B3LYP predicts that seligmannite PbCuAsS3 has a calculated least direct gap of 2.16 eV. In experiments on it, the band gap is 1.33 eV (295 K).

LC-ωPBE predicts that FeGa3 (space group No. 136) (at the r2SCAN geometry) has a calculated least direct gap of 5.55 eV.

r2SCAN meta-GGA predicts that cristobalite-type BPO4 (space group I-4) (remark: of the electrons alone, at long wavelengths) has a refractive index of 1.59 and a birefringence of 0.00632. As measured, it has a refractive index of 1.597 (high-cristobalite type, at 589 nm, mean index) and a size of the birefringence of 0.0056 (at 589 nm).

vdW-DF-cx gives zinc-blende InSb (space group No. 216) a TO phonon at Γ of 172 cm⁻¹. Experimentally, it has a zone-centre TO phonon of 179 cm⁻¹ (300 K).

optB88-vdW gives σ-Ta2Al (space group P42/mnm) a formation energy of -0.2 eV/atom. As measured, it has a formation enthalpy of -34.2 kJ/mol (298 K, Knudsen effusion mass spectrometry).

optB86b-vdW gives PrNi5 (space group No. 191) (remark: 4f moments left out) a magnetic moment of 0.2 μB/atom.

r²SCAN+rVV10, corrected for spin-orbit coupling gives D023 HfAl3 a formation energy of -0.4 eV/atom. Measurements on it find a formation enthalpy of -148 kJ/mol (give or take 0.021, at 300 K, by direct drop calorimetry).

HSE06+D3 gives monoclinic Cu2GeS3 (space group No. 9) a calculated band gap of 1.5 eV. Measurements on it find a band gap of 1.59 eV (exciton photoluminescence).

r²SCAN+D4 gives L21 Ru2VSi (remark: in its own antiferromagnetic order) a magnetic moment of 0.0 μB/atom.

PBE0 gives Ag2MoO4 (space group No. 227) an electronic permittivity of 4.08.

DFT (PBEsol) predicts that Cd12Ge17B8O58 (space group P-4) has a lattice constant a of 14.949 Å and a lattice constant c of 4.719 Å. Experimentally, it has a = 14.928, c = 4.697 Å (293 K, diffraction).

r²SCAN+rVV10 predicts that tetragonal scheelite BiVO4 has a volume of 13 Å³/atom. Experimentally, BiVO4 (Pbcn) has a volume of 13.46 Å³/atom (diffraction).

r²SCAN0 gives scheelite SrWO4 (space group I41/a) a volume of 14 Å³/atom.

revTPSS gives hexagonal FeGe (space group No. 191) (remark: in its own antiferromagnetic order) a magnetic moment of 0.0 μB/atom. In experiments on FeGe (B20, P213), the saturation moment per atom is 0.5 μB (bulk, field-saturated helimagnet).

vdW-DF-cx predicts that Re2Al (space group I4/mmm) has a volume of 14 Å³/atom.

revPBE gives rock-salt AgCl (remark: of the electrons alone, at long wavelengths) a refractive index of 2.16 and a birefringence of 0.000. Measurements on it find a refractive index of 2.071 (chlorargyrite, at 589 nm).